Simulation summary

Compound	Space group	Theory	Result	experiment
EuMg5	P6/mmm	hybrid DFT (HSE06)	cell volume per atom 27.7 A^3/atom	EuMg5 (P63/mmc): volume = 28.07 Å³/atom (diffraction)
GeSi5Ti3	#5	hybrid DFT (HSE06)	ΔEf -0.53 eV/atom	-
C6H22Br4N2Sn	#2	PET-MAD-S 1.6+D3(BJ) (machine-learned potential)	Voigt–Reuss–Hill shear modulus 6.31 GPa; E_VRH 16.08 GPa; Poisson's ratio (Hill) 0.275	-
Al4BSb5	#119	DFT (r2SCAN)	cell volume per atom 27.2 A^3/atom	-